Crystal, Symmetry, experiment, Theory, Result
Ni3Mn2Ge3, P63/mcm, -, DFT (r2SCAN), total magnetic moment per atom 1.0 μB/atom
Cu2Pt3La, P6/mmm, -, DFT (r2SCAN), calculated Eg 0.0 eV
KCrF3 (potassium chromium trifluoride), I4/mcm, volume = 14.69 Å³/atom (diffraction), r2SCAN+rVV10, mean atomic volume 14 Å^3/atom
AlMoTi2, Fm-3m, -, DFT (PBE), ρ 5.66 g cm⁻³; E_hull (compound itself excluded from the hull) -39 meV atom⁻¹; E_coh per atom 5.39 eV atom⁻¹; Fermi-level density of states 0.79 per eV per atom
Cs2AlH3, Cmcm, -, HSEsol, mean atomic volume 26 Å^3/atom
PaRbF6, Fm-3m, -, hybrid DFT (HSE06), calculated Eg 7.0 eV
NiMnSbO6, Cmmm, -, DFT (r2SCAN), mean atomic volume 10 Å^3/atom
La2CTe, R-3m, -, r2SCAN+rVV10, total magnetic moment per atom 0.0 μB/atom
Pb2O4Te, C2/m, -, DFT (r2SCAN), total magnetic moment per atom 0.0 μB/atom
LiCaAlO6H6, R3, -, r2SCAN+rVV10, ρ 2.46 g cm⁻³; E_coh per atom 4.48 eV atom⁻¹
KTl2InF6, P21/c, -, hybrid DFT (HSE06), calculated minimum direct energy gap 5.45 eV
Pb2HgRh3, P6/mmm, -, DFT (r2SCAN), calculated Eg 0.0 eV